- ZrW₂AlC₄ [C2/m]: DFT (PBEsol) DOS near E_F (about ±0.2 eV) 0.291 states/eV per atom
- scheelite-type barium tungstate [I4₁/a], +2% biaxial strain parallel to (100): M05 calculated E_g 7.54 eV
- Cr₂FeGaN [P4/mmm]: PBEsol+SOC DOS near E_F (about ±0.2 eV) 0.884 states/eV per atom, maximum atom-resolved spin moment 1.253 μB, maximum magnitude of the site-projected orbital moment 0.063 μB
- NbCrN [P4/nmm], +1% uniaxial strain along [110]: DFT (PBEsol) DOS near E_F (about ±0.2 eV) 0.391 states/eV per atom, ΔE vs. the undeformed cell 2.114 meV per atom, σ_uniaxial (tensile > 0) 6.371 GPa
- C8H12S4 [P-1]: BEEF-vdW (remark: doubtful) average electron effective mass 2.88 mₑ
- Ni₆In [R3̄]: PET-OMat-S (machine-learned potential) ΔH_f 0.12 eV atom⁻¹
- CsTiSe₂ [C2/c], -1% biaxial strain parallel to (100): PBEsol+DMFT largest local d moment surviving at long times in the paramagnet 0.704 μB, max. instantaneous d moment 1.574 μB, mass enhancement factor 2.232
- beta-gallium(II) selenide [P6₃/mmc], +1% uniaxial strain parallel to [0001]: DFT-LDA calculated lowest direct bandgap 0.887 eV [measured: unstrained GaSe (P63/mmc): smallest direct gap = 1.97 eV (powder, diffuse reflectance)]
- IrPb [P63/mmc]: DFT (PBEsol) elastic stiffness c13 131.0 GPa, elastic stiffness c33 251.9 GPa, elastic stiffness c44 87.28 GPa, Voigt-Reuss-Hill Poisson ratio ν_VRH 0.349, polycrystalline longitudinal elastic wave velocity v_l 3.647 km s⁻¹, aggregate shear-wave velocity V_S 1.755 km s⁻¹
- CuNbO₃ [P2₁/c], +0.8% biaxial strain parallel to (100): r2SCAN meta-GGA 50th-percentile optical transition energy 3.274 eV, ΔE vs. the undeformed cell 0.541 meV per atom, average in-plane normal stress (+ tensile, − compressive) 1.129 GPa
- dolomite CaMgC₂O₆ [R3̄]: r²SCAN+D3(BJ) (remark: without LO-TO splitting) highest optical phonon frequency at Γ 1459 1/cm [measured: highest zone-centre phonon = 1441 cm⁻¹ (295 K, Raman)]
- Ba2Pd6GeAs [R-3m]: optB86b-vdW (remark: doubtful: it includes the strain energy of another functional's geometry) ΔH_f -0.63 eV atom⁻¹
- Gd2Cu2In [P4/mbm]: r2SCAN meta-GGA volume 21.6 Å³/atom
- 1T-vanadium diselenide [P3̄m1]: r²SCAN+D3(BJ) net magnetization 0.36 μB per atom
- C₄H₉AsO₄S [Pc]: r²SCAN+D4 (remark: doubtful) average electron effective mass 2.88 mₑ
- Ba2Ag2ZnO2S2 [I4/mmm]: SevenNet-0+D3(BJ) (machine-learned potential) ΔH_f -1.49 eV atom⁻¹
- NaRuS₂ [P3̄m1]: DFT-LDA DOS near E_F (about ±0.2 eV) 0.970 states/eV per atom, ⟨v_F⟩ 2.129 10⁵ m/s, modulus of rigidity (Hill average) 31.68 GPa, Hill Young's modulus E_H 83.70 GPa, elastic stiffness c11 135.8 GPa, elastic stiffness c12 82.46 GPa
- Sb₄N₆Se [Pnnm]: HSE06 hybrid DFT volume 21.6 Å³/atom
- Sn₄CdTe₅ [I4]: DFT (PBEsol) calculated E_g 0.00 eV
- CdMnSe2 [R3m]: DFT-LDA (remark: not the ground state) maximum atom-resolved spin moment 4.697 μB
- KZnCoH6 [P312], at 10 GPa: DFT (PBEsol) average electron effective mass 1.25 mₑ
- RbPbAs [P6₃mc]: evGW0@PBEsol calculated lowest direct bandgap 0.740 eV
- C₆H₆N₂O₂Te [P1̄], +2% biaxial strain parallel to (001): AK13 hole eff. mass (directional harmonic avg.) 3.442 mₑ
- GeSiO4 [I41md]: r2SCAN meta-GGA static ε_r 12.4
- Hg₃MgTe₄ [R3m]: PBEsol+U calculated E_g 0.00 eV
- ideal beta-cristobalite silicon dioxide, +3% uniaxial strain parallel to [111]: r2SCAN meta-GGA volume 17.1 Å³/atom [measured: unstrained SiO2 (Fd-3m): volume = 15.04 Å³/atom (diffraction)]
- C₅H₆N₂O₅ [P1̄], under 3 GPa pressure: HSE06+D3(BJ) calculated lowest direct bandgap 3.672 eV, hole eff. mass (directional harmonic avg.) 1.829 mₑ
- Ge₃Sn₂SeTe₄ [Imm2], +2% biaxial strain parallel to (001): SevenNet-l3i5 (machine-learned potential) ΔE vs. the undeformed cell 5.825 meV per atom, average in-plane normal stress (+ tensile, − compressive) 1.577 GPa
- Pb₂GeCl₆ [R3̄m]: DD-RSH-CAM calculated lowest direct bandgap 4.534 eV
- Pb₃Zn₂S₅ [I4̄m2]: MS-PBEl ΔH_f -0.37 eV atom⁻¹
- Cs₂SCl₄Br₂ [I4/mmm]: DFT (PBEsol) bulk modulus B 12 GPa
- Li₇NbO₆ [R3]: DFT (PBEsol) volume 9.2 Å³/atom